Q: What does HSE06@PBE give for orthorhombic Bi₂Se₃?
A: The calculated band gap is 1.37 eV.
Experiment gives Bi2Se3 (rhombohedral alpha, R-3m) a band gap of 0.35 eV.

Task: estimate the SevenNet-0 (machine-learned potential) result for the cobalt indium sulfide Co₃In₂S₂ (#166) (+1.5% [0001]/[11-20] shear strain).
Answer: strain-induced change in total energy 0.410 meV per atom and shearing stress 0.548 GPa

Task: estimate the SevenNet-l3i5+D3(BJ) (machine-learned potential) result for the lanthanum lutetium oxide LaLuO₃ (#156) (uniaxial strain ε = -0.8% along [0001]).
Answer: average volume per atom 14.3 Å^3/atom

Q: What does PET-OMat-S (machine-learned potential) give for Fe₄Co₃Ni intermetallic (#123)?
A: The E_form is -0.02 eV/atom.

Q: What does DFT (PBEsol) give for calcite-type FeBO₃ (#167) (ferromagnetic)?
A: The net spin moment is 0.98 μB per atom.

Q: What does WC give for tetragonal KSbF₆ (#132) (at p = 2.5 GPa)?
A: The calculated lowest direct bandgap is 4.495 eV.

Q: What does PET-OMat-S (machine-learned potential) give for Co3Al5 (Pm) (+2% biaxial strain in the (001) plane)?
A: The strain-induced change in total energy is 8.577 meV per atom and the average in-plane normal stress (+ tensile, − compressive) is 5.054 GPa.

Q: What does DFT (PBEsol) give for PbSb₂O₆ (#146)?
A: The ρ is 6.848 g/cm^3, the mean NN distance is 2.056 Å, the unit-cell edge length a is 5.622 Å, the lattice constant c is 14.53 Å and the mean distance d_avg of the 6 nearest atoms from the Pb site is 2.574 Å.